Calculated properties

BaSrHf2O6 [P4/mmm] (+0.8% (001) biaxial strain) was studied in vdW-DF-cx, where its strain energy per atom equals 2.254 meV atom⁻¹ and its ⟨σ∥⟩ (tension positive) equals 3.098 GPa.
Ba3ZrHf2O9 [P4/mmm] (+0.5% (001) biaxial strain) was studied in PET-OMat-S (machine-learned potential), where its atomic volume equals 15 Å³/atom.
In experiments on TaN (P-6m2), a = 2.934, c = 2.883 Å (powder XRD refinement). In experiments on TaN (hexagonal), the density is 14.36 g/cm³ (X-ray density). WC-type tantalum nitride was studied in GGA-PBEsol, where its lattice parameter a equals 2.924 Å, its c-axis lattice parameter equals 2.871 Å, its D_calc equals 15.23 g/cc, its average distance from each atom to its closest neighbor equals 2.216 Å, its shortest Ta–neighbor distance in the first coordination shell equals 2.216 Å and its longest center-to-vertex distance in the Ta coordination polyhedron equals 2.216 Å.
CuPt-ordered Ga2PAs [R3m] was studied in GGA-PBE, where its frequency of the lowest Γ-point optical mode (negative values denote imaginary frequencies) equals 67.94 1/cm.
Measurements on In2Te3 (β, F-43m) find a density of 5.73 g/cm³ (300 K). Within GGA-PBE, In2Te3 [Imm2] is found to have a lattice parameter a of 4.465 Å, a b of 13.41 Å, a c-axis lattice parameter of 6.387 Å, a D_calc of 5.318 g/cc, an average distance from each atom to its closest neighbor of 2.808 Å and a shortest Te–neighbor distance in the first coordination shell of 2.768 Å.
Ga4TeSeS2 [P3m1] was studied in PBE+D3(BJ), where its frequency of the lowest Γ-point optical mode (negative values denote imaginary frequencies) equals 23.46 1/cm.
HfSTe [R3m] (same cell size and shape as MoSTe) was studied in PBE+D3(BJ), where its density of states within about 0.2 eV of the Fermi energy equals 0.852 states/eV per atom, its average Fermi velocity equals 3.399 10⁵ m/s, its elastic tensor component C11 equals 61.40 GPa, its elastic tensor component C12 equals 119.8 GPa, its elastic tensor component C13 equals 52.55 GPa and its elastic tensor component C33 equals 165.4 GPa.
In experiments on MgZnO2 (alloy, P63mc), the band gap is 4.5 eV (film). Within rSCAN, MgZnO2 [P3m1] (uniaxially strained by +1.6% along [0001], zero transverse strain) is found to have a computed minimum vertical band gap of 1.982 eV.
Within Stillinger-Weber (force field), Cd2ZnS2Se [P3m1] (uniaxially strained by +3.6% along [11-20]) is found to have a strain energy per atom of 9.599 meV atom⁻¹ and a σ_uniaxial (tensile > 0) of 3.505 GPa.
Within MACE-MPA-0 (machine-learned potential), Cu4Sc3GaO8 [P-3m1] is found to have an elastic tensor component C44 of 22.31 GPa.
Within PET-OMat-S (machine-learned potential), YScIn2N4 [Pmm2] is found to have a formation energy from the elements of -0.8 eV atom⁻¹.
TiMoN2 [P4/mmm] was studied in SCAN, where its computed band gap equals 0.0 eV.